First-principles data

* NaBiO2 in C2/c: PBE+D3(BJ) volume per atom 15.1 A^3/atom; vs measured: volume = 15.60 Å³/atom (diffraction)
* HfTiSi2 in P21/m, +0.8% biaxial strain in the (001) plane: DFT (PBEsol) longest Ti–neighbour distance in the first coordination sphere 2.825 angstrom, out-of-plane strain normal to (001) -0.672 %
* orthorhombic SnSi3CGe3 in #25, biaxially strained by -2.4% in the (001) plane: r2SCAN meta-GGA volume per atom 18.8 A^3/atom
* MoO3 (molybdic anhydride), 2D sheet, -0.8% equibiaxial in-plane strain: HSE06 hybrid DFT E_vac − E_VBM 9.52 eV
* monoclinic Hf5Pt3Si8 in #6: r2SCAN meta-GGA D(E) averaged from about 0.4 eV below to about 0.4 eV above EF 0.337 states/eV per atom
* trigonal MoSSe in #164, +3% strain applied along the [0001] axis: PBE+D3(BJ) static dielectric constant 13.2
* tetragonal V2O5 (divanadium pentoxide) in #139, lattice parameters set to Ta2O5 values: PW91 magnetization M 0.00 μB/atom
* La2ScAlO6 in R-3, +1.6% biaxial strain in the (0001) plane: DFT (PBEsol) directional harmonic mean hole mass ⟨1/mh*⟩⁻¹ 0.984 m_0, strain energy 6.691 meV per atom, mean biaxial stress (tension positive) 5.815 GPa
* CsPbBrCl2 perovskite in #123, biaxially strained by -3% in the (100) plane: DFT-LDA volume per atom 33.5 A^3/atom
* monoclinic PtNi3Si4 in #6, biaxially strained by +1% in the (001) plane: DFT (PBEsol) length of lattice vector a 5.245 angstrom, b-axis lattice constant 3.462 angstrom, length of lattice vector c 5.611 angstrom, density ρ 7.882 g/cm³, mean NN distance 2.305 angstrom, minimum first-shell coordination distance d_min of Ni 2.246 angstrom
* monoclinic Li2GaAlO4 in #12, biaxially strained by +1% in the (001) plane: PBE+D3 (remark: doubtful) directional harmonic mean hole mass ⟨1/mh*⟩⁻¹ 1.183 m_0
* rhombohedral GeSn4 in #166, +2.4% strain applied along the [010] axis: DFT (PBEsol) volume per atom 32.8 A^3/atom
* tetragonal MgY2Ge2 in #127: BLYP volume per atom 23.5 A^3/atom
* orthorhombic Ni2GaBi in #31, biaxially strained by +1.6% in the (001) plane: DFT (PBE) length of lattice vector a 4.112 angstrom, b-axis lattice constant 6.328 angstrom, length of lattice vector c 5.093 angstrom, density ρ 9.926 g/cm³, mean NN distance 2.544 angstrom, minimum first-shell coordination distance d_min of Ni 2.461 angstrom
* rhombohedral Ga2AsSb in #160, lattice parameters set to Al2AsSb values: DFT (PBE) (remark: doubtful) D(E) averaged from about 0.2 eV below to about 0.2 eV above EF 0.033 states/eV per atom
* monoclinic YSc4N5 in #12, biaxially strained by -3% in the (010) plane: DFT (PBE) longest Y–neighbour distance in the first coordination sphere 2.342 angstrom, out-of-plane strain normal to (010) 1.551 %
* monoclinic AuAg7InSb in #6: MACE-MPA-0 (machine-learned potential) (remark: without LO-TO splitting) maximum zone-center phonon frequency (no LO-TO splitting) 147 cm⁻¹
* NaCl-type thulium monoantimonide: MACE-MPA-0 (machine-learned potential) (remark: without LO-TO splitting) maximum zone-center phonon frequency (no LO-TO splitting) 128 cm⁻¹
* PbAl7 in P4/mmm: BLYP volume per atom 21.3 A^3/atom
* rhombohedral Ge3Ga2Te6 in #160, biaxially strained by +1% in the (0001) plane: rev-vdW-DF2 volume per atom 27.5 A^3/atom
* monoclinic Y2SiGeO7 in #8, -3% [010] uniaxial strain, lateral dimensions fixed: DFT (PBEsol) computed Eg (direct) 4.540 eV
* Mg4ZrSnO8 in P2/m, +4.5% biaxial strain in the (001) plane, other dimensions held: r2SCAN meta-GGA computed band-gap energy 3.57 eV
* cubic Ti (titanium) in #225: MEAM (force field) energy per atom referenced to the P6/mmm structure -95.39 meV per atom
* AgCuCl2 in P3m1, +3.6% biaxial strain in the (0001) plane: DFT-LDA computed band-gap energy 0.36 eV